We ran PBEsol+DMFT on MnO in Cmc2_1, no. 36 and found that its theoretical band gap is 2.2 eV. Measurements on MnO (manganosite, Fm-3m) find a band gap of 3.6 eV. We ran r²SCAN on BaPtSi3 in I4mm, no. 107 and found that its bulk resistivity × MFP, c direction is 22.88 10⁻¹⁶ Ω m². We ran PET-OMat-S (machine-learned potential) on YLi4Ag in F-43m and found that its bulk elastic modulus is 30 GPa. We ran BEEF-vdW on BaTiMnAs2O in Pmmm and found that its D(E) averaged from about 0.2 eV below to about 0.2 eV above EF is 0.473 states/eV per atom, its spin polarization near EF is 7.80 % and its largest atomic spin magnetic moment is 3.345 μ_B. When AuMgRuZr in P4mm, no. 99 is calculated with GGA-PBEsol, the D(E) averaged from about 0.2 eV below to about 0.2 eV above EF is 0.544 states/eV per atom, the average Fermi velocity is 4.294 10⁵ m/s, the polycrystalline shear modulus in the Voigt-Reuss-Hill approximation is 46.00 GPa, the Hill-averaged Young's modulus is 123.0 GPa, the second-order elastic constant C11 is 196.6 GPa and the second-order elastic constant C12 is 93.07 GPa. We ran r²SCAN on BiZnZr in I4/mmm, no. 139 (remark: without LO-TO splitting) and found that its maximum zone-center phonon frequency (no LO-TO splitting) is 231 cm-1. We ran optB88-vdW on CNNbTi in R3m, no. 160 (under 7.5 GPa pressure) and found that its volume per atom is 10 Å^3/atom. When BaO3Sb in P-1, no. 2 is calculated with HSE, the elastic-constant Debye temperature TD is 264.2 K. We ran GGA-PBEsol on Ba3Hg2Cd2As4 in P-3m1 and found that its D(E) averaged from about 0.4 eV below to about 0.4 eV above EF is 0.384 states/eV per atom. When GeLiSb in P6_3mc, no. 186 is calculated with MACE-MPA-0 (machine-learned potential), the bulk elastic modulus is 29 GPa. We ran GGA-PBEsol on AgCuIn2Te4 in I-42m, no. 121 (biaxially strained by -1% in the (001) plane) and found that its volume per atom is 31 Å^3/atom. When zinc blende MgSe in F-43m, no. 216 is calculated with HSE06+BSE, the refractive index at λ = 589 nm from the Bethe–Salpeter equation is 2.436. In the lab, MgSe (phase not stated) shows a refractive index of 2.42 (at 589 nm). When LuTaO4 in P2/c is calculated with HSE, the a is 5.021 Å, the unit-cell edge length b is 5.682 Å, the lattice constant c is 5.224 Å, the ρ is 9.379 g/cm^3, the average distance from each atom to its closest neighbor is 1.967 Å and the cell angle beta (conventional cell) is 93.91 deg. In the lab, it shows a = 5.237, b = 5.424, c = 5.058 Å (M'-type fergusonite, P2/a, ceramic, P2/a setting, powder XRD, on the paper's own axes). In the lab, LuTaO4 (phase not stated) shows a density of 9.75 g/cm³. When Pb3SSnTe3 in Pmm2, no. 25 is calculated with GGA-PBEsol, the volume per atom is 31 Å^3/atom. We ran GGA-PBEsol on CoInPt2 in P4/mmm, no. 123 and found that its second-order elastic constant C12 is 182.3 GPa, its second-order elastic constant C13 is 170.5 GPa, its second-order elastic constant C33 is 286.8 GPa, its second-order elastic constant C44 is 93.56 GPa, its largest atomic spin magnetic moment is 1.616 μ_B and its Voigt-Reuss-Hill Poisson ratio ν_VRH is 0.337. We ran GGA-PBEsol on Rb2NaHgF6 in Fm-3m and found that its bulk elastic modulus is 38 GPa. When InAl6N7 in R3m is calculated with HSE, the theoretical band gap is 2.5 eV. We ran GGA-PBEsol on Ag5Eu in F-43m, no. 216 and found that its magnetization M is 1.2 μ_B/atom. We ran HSE on C2CdNiO6 in R-3, no. 148 (biaxially strained by -2% in the (0001) plane) and found that its a is 4.665 Å, its lattice constant c is 16.08 Å, its ρ is 4.787 g/cm^3, its average distance from each atom to its closest neighbor is 1.456 Å, its minimum first-shell distance around C is 1.276 Å and its longest C bond length in the first coordination shell is 1.276 Å. We ran SevenNet-0 (machine-learned potential) on ErZnAsO in R-3m and found that its bulk elastic modulus is 82 GPa. We ran HISS on CdPbS3Sn in P3m1, no. 156 (biaxially strained by -0.75% in the (0001) plane) and found that its theoretical band gap is 1.0 eV. When AlCo2Cu2Ru3 in I4mm, no. 107 is calculated with r²SCAN, the magnetization M is 0.5 μ_B/atom. We ran LDA on MoIrZn in P4mm and found that its D(E) averaged from about 0.2 eV below to about 0.2 eV above EF is 0.382 states/eV per atom. We ran RS-DDH on zinc blende BP (shear strain of +1.5% between the [001] and [110] directions) and found that its theoretical lowest direct band-gap energy E_dir is 3.963 eV. Experimentally, BP (F-43m) has a smallest direct gap of 4.25 eV (film, photo- and electroreflectance). We ran HSE on Ba2IrPtO6 in Fm-3m (remark: not the ground state) and found that its theoretical band gap is 0.0 eV. When AsTe2Y3 in P-3m1, no. 164 (ε_biax = +1.5% in the (0001) plane, all other strains zero) is calculated with HSE, the theoretical band gap is 0.0 eV. When kesterite CdCu2GeS4 in I-4, no. 82 is calculated with PET-OMat-S (machine-learned potential) (remark: without LO-TO splitting), the maximum zone-center phonon frequency (no LO-TO splitting) is 333 cm-1. Measurements on CdCu2GeS4 (Pmn21) find a highest zone-centre phonon of 388 cm⁻¹ (powder, 295 K, micro-Raman). When Ti7MnGe4 in C2/m (+0.8% biaxial strain in the (001) plane) is calculated with PET-OMAD-S (machine-learned potential), the volume per atom is 15 Å^3/atom. We ran HSE on SiSb2Se4 in R-3m (on the lattice of SiSb2Te4) (remark: doubtful: a control may not isolate what it is meant to, or may not be quite as described) and found that its theoretical lowest direct band-gap energy E_dir is 1.049 eV. When NbW3Si8 in Pmmm is calculated with GGA-PBEsol, the D(E) averaged from about 0.4 eV below to about 0.4 eV above EF is 0.221 states/eV per atom, the polycrystalline shear modulus in the Voigt-Reuss-Hill approximation is 175.1 GPa, the Hill-averaged Young's modulus is 414.8 GPa, the Voigt-Reuss-Hill Poisson ratio ν_VRH is 0.184, the polycrystalline longitudinal sound velocity is 7.157 km s⁻¹ and the transverse wave speed cT in a polycrystalline solid is 4.452 km s⁻¹. We ran GGA-PBEsol on HgMg4S2Se3 in R3m, no. 160 and found that its volume per atom is 25 Å^3/atom. When AlCu2Mn Heusler alloy is calculated with LDA, the lowest optical phonon frequency at Γ (imaginary shown as negative) is 161.3 cm-1.